Hf<sub>3</sub>Pt<sub>2</sub>NiAl<sub>3</sub> in P-62m, no. 189, +2.4% strain applied along the [0001] axis by HSE06 hybrid DFT -> electronic DOS in a window of about ±0.2 eV centered on the Fermi energy 0.284 states/eV per atom
platinum (Pt) in R-3m, no. 166 by WC -> electronic DOS in a window of about ±0.2 eV centered on the Fermi energy 1.848 states/eV per atom, mean Fermi velocity ⟨v<sub>F</sub>⟩ 3.526 10⁵ m/s
CaZnIn in C2/m, no. 12 by r2SCAN meta-GGA -> electronic DOS in a window of about ±0.2 eV centered on the Fermi energy 0.374 states/eV per atom
MgLa<sub>2</sub>CoC in P4/mmm, no. 123, under an applied pressure of 6 GPa by DFT (PBEsol) -> electronic DOS in a window of about ±0.2 eV centered on the Fermi energy 0.699 states/eV per atom
MgRuIrSn in F-43m by optB86b-vdW+SOC -> electronic DOS in a window of about ±0.2 eV centered on the Fermi energy 0.395 states/eV per atom
Hf<sub>3</sub>Rh<sub>2</sub>CoAl<sub>3</sub> in P-62m, no. 189 by optB88-vdW -> electronic DOS in a window of about ±0.2 eV centered on the Fermi energy 0.678 states/eV per atom
WAl<sub>8</sub> in I4/mmm, no. 139, -1% isotropic strain within the (001) plane by rev-vdW-DF2 -> electronic DOS in a window of about ±0.2 eV centered on the Fermi energy 0.499 states/eV per atom
Hf<sub>3</sub>CrAl<sub>2</sub>C<sub>2</sub> in P3m1, no. 156 by rSCAN (remark: doubtful: a missing or small moment may come from starting with too little spin, or none) -> electronic DOS in a window of about ±0.2 eV centered on the Fermi energy 0.418 states/eV per atom
Sr<sub>2</sub>NiI in P2<sub>1</sub>/m, no. 11, lattice fixed to that of Sr<sub>2</sub>PtI by DFT (PBEsol) -> electronic DOS in a window of about ±0.2 eV centered on the Fermi energy 0.555 states/eV per atom
PtCu<sub>6</sub> in Fmmm, no. 69, lattice fixed to that of CoCu<sub>6</sub> by r2SCAN meta-GGA -> electronic DOS in a window of about ±0.2 eV centered on the Fermi energy 0.315 states/eV per atom
MgPt<sub>2</sub> in Fd-3m, no. 227, lattice fixed to that of MgNi<sub>2</sub> by WC -> electronic DOS in a window of about ±0.2 eV centered on the Fermi energy 0.592 states/eV per atom
RhAlCu<sub>2</sub> in Pmm2, no. 25, -3% isotropic strain within the (001) plane by r2SCAN meta-GGA -> electronic DOS in a window of about ±0.2 eV centered on the Fermi energy 0.378 states/eV per atom, strain energy 21.48 meV atom⁻¹, mean in-plane stress σ<sub>∥</sub> (positive = tensile) -9.150 GPa
V2TeSe6 in P-31m, on the lattice of Sn2TeSe6 by r2SCAN+D3(BJ) -> electronic DOS in a window of about ±0.2 eV centered on the Fermi energy 0.798 states/eV per atom, spin polarization near the Fermi level 69.44 %, largest atomic spin magnetic moment 1.605 μB
PdNiSn in P4/nmm, no. 129 by PBEsol+SOC -> electronic DOS in a window of about ±0.2 eV centered on the Fermi energy 0.260 states/eV per atom
CuAl2-type iron digermanide by BEEF-vdW -> electronic DOS in a window of about ±0.2 eV centered on the Fermi energy 0.462 states/eV per atom, spin polarization near the Fermi level -16.71 %, largest atomic spin magnetic moment 1.283 μB; vs experimental value: ordered moment = 1 μB (for Fe, 4.2 K, approximate)
VCu in Pm-3m, on the lattice of VRu by DFT-LDA -> electronic DOS in a window of about ±0.2 eV centered on the Fermi energy 1.185 states/eV per atom, mean Fermi velocity ⟨v<sub>F</sub>⟩ 2.065 10⁵ m/s, c<sub>11</sub> 111.5 GPa, c<sub>12</sub> 165.5 GPa, c<sub>44</sub> 78.28 GPa
L12 Fe<sub>3</sub>Ge, +3% isotropic strain within the (001) plane by r2SCAN meta-GGA -> electronic DOS in a window of about ±0.2 eV centered on the Fermi energy 0.405 states/eV per atom, mean Fermi velocity ⟨v<sub>F</sub>⟩ 5.197 10⁵ m/s, spin polarization near the Fermi level 0.91 %, largest atomic spin magnetic moment 2.751 μB, strain energy 10.37 meV atom⁻¹, mean in-plane stress σ<sub>∥</sub> (positive = tensile) 4.127 GPa; vs experimental value: unstrained Fe3Ge (Pm-3m): ordered moment = 2.2 μB (for Fe, magnetization and Mossbauer spectroscopy)
Ti<sub>3</sub>Cu<sub>4</sub> in I4/mmm, no. 139, -2.4% [001] uniaxial strain, lateral dimensions fixed by DFT (PBEsol) -> electronic DOS in a window of about ±0.2 eV centered on the Fermi energy 0.553 states/eV per atom, spin polarization near the Fermi level 3.42 %, largest atomic spin magnetic moment 0.230 μB, strain energy 6.315 meV atom⁻¹, uniaxial tensile stress (negative in compression) -6.069 GPa; vs experimental value: unstrained Ti3Cu4 (I4/mmm): ordered moment = 0.17 μB (single crystal, for Ti, 5 K, single-crystal neutron diffraction)
NaAuTe<sub>2</sub> in C2/m, no. 12 by r2SCAN meta-GGA -> electronic DOS in a window of about ±0.2 eV centered on the Fermi energy 0.154 states/eV per atom, mean Fermi velocity ⟨v<sub>F</sub>⟩ 8.740 10⁵ m/s
Hg<sub>2</sub>PoTe in P4/mmm, no. 123, +2% strain applied along the [110] axis by r2SCAN+SOC -> electronic DOS in a window of about ±0.2 eV centered on the Fermi energy 0.565 states/eV per atom, mean Fermi velocity ⟨v<sub>F</sub>⟩ 6.773 10⁵ m/s, strain energy 2.242 meV atom⁻¹, uniaxial tensile stress (negative in compression) 1.112 GPa
A15 Mo<sub>3</sub>Pt, under an applied pressure of 5 GPa by LAK -> electronic DOS in a window of about ±0.2 eV centered on the Fermi energy 1.082 states/eV per atom
NbMoC2 in P-6m2 by DFT (PBEsol) -> electronic DOS in a window of about ±0.2 eV centered on the Fermi energy 0.514 states/eV per atom, mean Fermi velocity ⟨v<sub>F</sub>⟩ 3.581 10⁵ m/s, arithmetic mean of the Voigt and Reuss shear moduli 170.3 GPa, E<sub>Hill</sub> 435.1 GPa, c<sub>11</sub> 524.9 GPa, c<sub>12</sub> 230.8 GPa
elemental antimony (Sb) in R-3m, no. 166 by DFT-LDA -> electronic DOS in a window of about ±0.2 eV centered on the Fermi energy 0.222 states/eV per atom
NbW in Cmmm by WC -> electronic DOS in a window of about ±0.2 eV centered on the Fermi energy 0.645 states/eV per atom, mean Fermi velocity ⟨v<sub>F</sub>⟩ 7.323 10⁵ m/s
FeCo<sub>2</sub>Rh in Pmm2, no. 25 by v2-sregTM (remark: not the ground state) -> electronic DOS in a window of about ±0.2 eV centered on the Fermi energy 0.975 states/eV per atom, mean Fermi velocity ⟨v<sub>F</sub>⟩ 2.929 10⁵ m/s, spin polarization near the Fermi level -27.70 %, largest atomic spin magnetic moment 2.705 μB
Y<sub>2</sub>Sc<sub>2</sub>BiSe<sub>3</sub> in Cmmm, no. 65 by WC -> electronic DOS in a window of about ±0.2 eV centered on the Fermi energy 0.505 states/eV per atom
W2Hf2C3 in C2/m by DFT (PBEsol) -> electronic DOS in a window of about ±0.2 eV centered on the Fermi energy 0.405 states/eV per atom
FeIr<sub>4</sub>In<sub>3</sub> in P4/mmm, no. 123 by r2SCAN+SOC -> electronic DOS in a window of about ±0.2 eV centered on the Fermi energy 0.372 states/eV per atom, largest atomic spin magnetic moment 3.429 μB, maximum absolute site-resolved orbital moment m<sub>orb</sub> 0.091 μB
La<sub>3</sub>Au<sub>2</sub> in P4/mbm, no. 127 by AM05 -> electronic DOS in a window of about ±0.2 eV centered on the Fermi energy 1.165 states/eV per atom
MnAgGa2 in P4/mmm by MS-B86bl -> electronic DOS in a window of about ±0.2 eV centered on the Fermi energy 0.361 states/eV per atom, mean Fermi velocity ⟨v<sub>F</sub>⟩ 4.901 10⁵ m/s, spin polarization near the Fermi level 22.48 %, largest atomic spin magnetic moment 2.399 μB
RuCo<sub>4</sub>Ni in P3m1, no. 156 by DFT (PBEsol) -> electronic DOS in a window of about ±0.2 eV centered on the Fermi energy 1.011 states/eV per atom, spin polarization near the Fermi level -39.83 %, largest atomic spin magnetic moment 1.637 μB, m<sub>L</sub> (most magnetic element) 0.067 μB
Hf<sub>2</sub>VRu in P4/mmm, no. 123, lattice fixed to that of Hf<sub>2</sub>TaRu by DFT (PBEsol) -> electronic DOS in a window of about ±0.2 eV centered on the Fermi energy 1.313 states/eV per atom, mean Fermi velocity ⟨v<sub>F</sub>⟩ 3.173 10⁵ m/s, arithmetic mean of the Voigt and Reuss shear moduli 66.39 GPa, E<sub>Hill</sub> 170.1 GPa, c<sub>11</sub> 252.7 GPa, c<sub>12</sub> 79.81 GPa